PBEsol gives CoNi3Si8 in Cmmm (+1.6% uniaxial strain along [010], other dimensions held) a density of states within about 0.4 eV of the Fermi energy of 0.202 states/eV per atom, a strain energy Es of 2.443 meV atom⁻¹ and a uniaxial stress (tension positive) of 3.613 GPa. PET-OMat-S (machine-learned potential) predicts that La5N4Sb in C2/m (-0.5% biaxial strain in the (010) plane) has a strain energy Es of 0.445 meV atom⁻¹ and a direction-averaged in-plane stress σip (positive for tension) of -0.585 GPa. PBEsol gives sellaite (MgF2) ((001) plane strained biaxially by -3.6%) an a-axis lattice constant of 4.472 Å, a unit-cell edge length c of 3.142 Å, a crystallographic density Dx of 3.293 g/cm3, an average nearest-neighbour interatomic distance of 1.926 Å, a shortest Mg–X distance (X in the first shell) of 1.926 Å and a maximum first-shell bond length around magnesium of 1.999 Å. Measurements on unstrained MgF2 (sellaite, rutile type, P42/mnm) find a = 4.621, c = 3.05 Å (291 K, X-ray diffraction) and a density of 3.177 g/cm³ (291 K, X-ray diffraction). PET-MAD-S 1.6+D3(BJ) (machine-learned potential) gives GaN in P63/mmc a ΔE relative to the WZ phase of 596.2 meV atom⁻¹. PBEsol gives In4P3As in R3m ((0001) plane strained biaxially by +2%) a strain energy Es of 8.230 meV atom⁻¹ and a direction-averaged in-plane stress σip (positive for tension) of 2.469 GPa. PET-OMAD-S (machine-learned potential) predicts that CdPbSSe in R3m has a minimum optical phonon frequency ω_min at the Γ point (imaginary modes negative) of 64.89 cm^-1. r2SCAN predicts that FeCd3C4O12 in P-1 has a magnetic moment per atom of 0.20 Bohr magnetons per atom. PBE predicts that Al2ScGaO6 in R3 ((11-20) plane strained biaxially by +0.8%) has a strain energy Es of 1.213 meV atom⁻¹ and a direction-averaged in-plane stress σip (positive for tension) of 2.724 GPa. HSE06 gives AlGa2ScO6 in R3 (at the lattice parameters of ScIn2AlO6) a calculated bandgap of 4.45 eV. LDA gives GaInAsBi in P3m1 (remark: doubtful) a Hill-averaged shear modulus GH of 25.20 GPa, a Young's modulus (Voigt–Reuss–Hill average) of 65.30 GPa, an elastic constant C11 of 90.41 GPa, an elastic constant C12 of 39.71 GPa, an elastic constant C13 of 27.15 GPa and an elastic constant C33 of 110.5 GPa. r²SCAN+rVV10 predicts that PtWS4 in P-6m2 ((0001) plane strained biaxially by +2%) has a density of states within about 0.2 eV of the Fermi energy of 0.449 states/eV per atom. PBE gives MnTe2 in Pa-3 ((110) plane strained biaxially by +1.5%) a density of states within about 0.4 eV of the Fermi energy of 0.705 states/eV per atom, a DOS spin polarization near EF of -19.05 %, a largest atomic spin magnetic moment of 3.409 Bohr magnetons, a strain energy Es of 2.549 meV atom⁻¹ and a direction-averaged in-plane stress σip (positive for tension) of 1.296 GPa. Measurements on unstrained MnTe2 (pyrite, Pa-3) find an ordered moment of 5 μB (for Mn). PBEsol predicts that Ga3Ta in I4/mmm (at p = 9 GPa) has a V/N of 14.6 Å³/atom. In experiments on Ga3Ta (I4/mmm) at ambient pressure, the volume is 16.05 Å³/atom (diffraction). PBEsol gives Ag2GeS3 in Cc (remark: doubtful: the gap is so narrow that the bands may be inverted) an effective mass of electrons of 0.08 m_e. PBEsol gives HgCdSTe in R3m (at 1 GPa) a V/N of 28.9 Å³/atom. PBEsol predicts that β-quartz GeO2 in P6222 has an effective mass of electrons of 0.39 m_e. MACE-MPA-0+D3(BJ) (machine-learned potential) predicts that GeSi3O8 in P3m1 has a formation energy of -2.63 eV atom⁻¹. GLLB-SC gives HfZr3O8 in I-42m an effective mass of electrons of 1.06 m_e. HSE06@PBE predicts that CdAs2O6 in P-31m ((0001) plane strained biaxially by -0.75%) has a calculated min. direct gap of 4.451 eV. r²SCAN0 gives Ge2ZrTiO6 in P4mm a calculated bandgap of 3.45 eV. Stillinger-Weber (force field) gives Zn5S3Se2 in Cm (+2% uniaxial strain parallel to [001]) a V/N of 21.2 Å³/atom. LDA gives MoTiZr2Se8 in P2/m (remark: doubtful: it includes the strain energy of another functional's geometry) a formation energy of -1.03 eV atom⁻¹. PBE predicts that beta-AlNi has a crystallographic density Dx of 5.874 g/cm3, an average nearest-neighbour interatomic distance of 2.506 Å, an a-axis lattice constant of 2.893 Å and an average nearest-neighbor distance at the 12-coordinate Ni site of 2.635 Å. Experimentally, it has a density of 5.9 g/cm³ (B2) and a = 2.886 Å (CsCl type (B2)). optB86b-vdW predicts that GeSnS3Se in P3m1 (remark: doubtful: it includes the strain energy of another functional's geometry) has a formation energy of -0.37 eV atom⁻¹.